We ran rVV10 on H5NBr2 (Imm2) and found that its atomic volume is 15.8 Å^3/atom.

We ran LDA on Cs3AgTe (P6_3/m) (-0.5% uniaxial strain along [0001]) and found that its atomic volume is 43.4 Å^3/atom.

We ran PET-OMAD-S (machine-learned potential) on Ca2AuN (R3m) and found that its atomic volume is 19.4 Å^3/atom. Experiment gives Ca2AuN (Cmcm) a volume of 19.89 Å³/atom (diffraction).

We ran r2SCAN+D3(BJ) on TiMoS4 (Pm) and found that its atomic volume is 18.2 Å^3/atom.